Simulation summary

C7H10O5 (space group P21) | r²SCAN+D3(BJ) | V/N: 9 A^3/atom; vs experiment: volume = 9.03 Å³/atom (100 K, diffraction)
Cr2Cu2S5Sr2Te (space group Pm), lattice fixed to that of Ba2Cu2Cr2TeS5 | DFT-LDA | magnetic moment: 0.5 μB per atom
ClHfI3 (space group P63mc) | PET-OMAD-S+D3(BJ) (machine-learned potential) | V/N: 39 A^3/atom
La2Y2Ge2O (space group I4/mmm) | LDA+U | DOS within ~0.2 eV of EF: 0.998 states/eV per atom
zinc-blende CoN | HSE | DOS within ~0.2 eV of EF: 0.569 states/eV per atom | mean Fermi velocity ⟨vF⟩: 6.161 10⁵ m/s
Co2La6Pd (space group P-31m) | HSE | formation enthalpy: -0.1 eV/atom
BiO2SeY (space group Cmcm), -1.2% (100) biaxial strain | mBJ | calculated Eg: 2.4 eV
In3Pd4SbSn2 (space group P3m1) | DFT-LDA | DOS within ~0.2 eV of EF: 0.358 states/eV per atom
Sn5Se3Te2 (space group C2/m), at 1.5 GPa | MACE-MPA-0 (machine-learned potential) | V/N: 29 A^3/atom
chalcopyrite AgInTe2 | r²SCAN | cell parameter a: 6.515 Å | unit-cell edge length c: 12.84 Å | crystallographic density Dx: 5.826 g cm⁻³ | average nearest-neighbor distance ⟨dNN⟩: 2.800 Å; vs experiment: a = 6.43, c = 12.64 Å (chalcopyrite, polycrystal, X-ray powder diffraction), density = 6.12 g/cm³ (chalcopyrite, X-ray)
O8Sn3Zr (space group Cm) | r²SCAN | formation enthalpy: -2.2 eV/atom
Li2O (space group Pnma), +1.5% uniaxial strain along [001], other dimensions held | mBJ (remark: doubtful) | directional harmonic mean hole mass ⟨1/mh*⟩⁻¹: 1.918 m0
In3AlGa2P3Sb3 (space group P31m) | GGA-PBEsol | formation enthalpy: -0.2 eV/atom
FeCo2Ni9 (space group P4/mmm), at 4 GPa | MS-B86bl | DOS within ~0.4 eV of EF: 0.920 states/eV per atom | spin polarization ratio near the Fermi energy: -67.71 % | maximum local spin moment: 3.032 μB
CdO2S2Sr2Zn (space group P3m1) | LAK | electron effective mass: 0.30 m0
Mo2Se6Ta (space group Cm) | rev-vdW-DF2 | V/N: 21 A^3/atom